Simulation summary

Calculations on MgPt3 (space group Fmmm) with PET-MAD-S 1.6 (machine-learned potential) yield a V/N of 15 Å³ per atom. Measurements on MgPt3 (P4/mmm) find a volume of 14.00 Å³/atom (diffraction).

With DFT-HSE06, we obtain for MoPt2-type VPt$_{2}$ a V/N of 14 Å³ per atom. In the lab, it shows a volume of 14.39 Å³/atom (diffraction).

Calculations on GaAl$_{2}$P$_{2}$As (space group P3m1) (under uniaxial strain of +1% in the [11$\bar{2}$0] direction) with PET-OMAD-S (machine-learned potential) yield a V/N of 21 Å³ per atom.

With DFT-PBEsol, we obtain for Ta$_{2}$NbW$_{5}$ (space group P$\bar{4}$m2) a V/N of 16 Å³ per atom.

Calculations on Nb4AsP3 (space group Pmm2) (-1.5% biaxial strain in the (001) plane) with DFT-PBEsol yield a V/N of 16 Å³ per atom.

Calculations on Ag$_{3}$H$_{2}$F (space group Immm) (at 1.5 GPa) with DFT-HSE06 yield a V/N of 12 Å³ per atom.

Calculations on Cd$_{3}$Hg$_{2}$Zn$_{3}$S$_{8}$ (space group P3m1) (biaxial ε$_{∥}$ = -3%, (0001) plane) with DFT-PBEsol yield a V/N of 22 Å³ per atom.

Calculations on LiMg$_{2}$AlO$_{4}$ (space group I$\bar{4}$2m) with DFT-PBEsol yield a V/N of 11 Å³ per atom.